## CaYCu2Ge2 (P-3m1)
PET-OMat-S (machine-learned potential) results
remark: without LO-TO splitting
highest zone-center phonon frequency: 222 cm-1

## Zr3SSe5 (P3m1), +1% biaxial strain in the (0001) plane
r²SCAN+D3(BJ) results
volume: 25.5 Å³/atom

## Lu2PtAg (P4/mmm)
r2SCAN meta-GGA results
density: 12.99 g/cm³
mean distance to the nearest neighbour: 2.978 Å
lattice constant a: 3.461 Å
lattice constant c: 6.971 Å
mean distance from the Lu site to its 14 nearest neighbours: 3.204 Å

## AgAu5Sn2 (I4/mmm)
HSE06 hybrid DFT results
computed band gap: 0.00 eV

## VRuCoSi3 (R3m), +2% biaxial strain in the (0001) plane, other dimensions held
r2SCAN meta-GGA results
lowest optical phonon at the zone centre (negative if imaginary): 146.8 cm⁻¹

## Pb2GeSe2Te (P3m1)
MACE-MPA-0 (machine-learned potential) results
formation energy: -0.40 eV/atom

## Ba2AuN (R-3m), on the lattice of Sr2AuN
EV93 results
computed smallest direct gap: 0.649 eV

## ZnCN2 (I-42d), at 2 GPa
r²SCANh results
volume: 12.6 Å³/atom
expt.: ZnCN2 (I-42d) at ambient pressure: volume 13.16 Å³/atom (293 K, diffraction)

## LaAl2Sb (P4/mmm)
HSE06 hybrid DFT results
remark: without LO-TO splitting
highest zone-center phonon frequency: 231 cm-1

## HgCd3S2Se2 (Pmm2)
DFT (PBEsol) results
volume: 26.5 Å³/atom

## RhPdAg4 (Pmmm)
DFT-LDA results
volume: 15.3 Å³/atom

## Fr6H2Br3Cl (Cm)
PET-MAD-S 1.6+D3(BJ) (machine-learned potential) results
transverse speed of sound in a polycrystal: 0.999 km/s
elastic Debye temperature: 96.21 K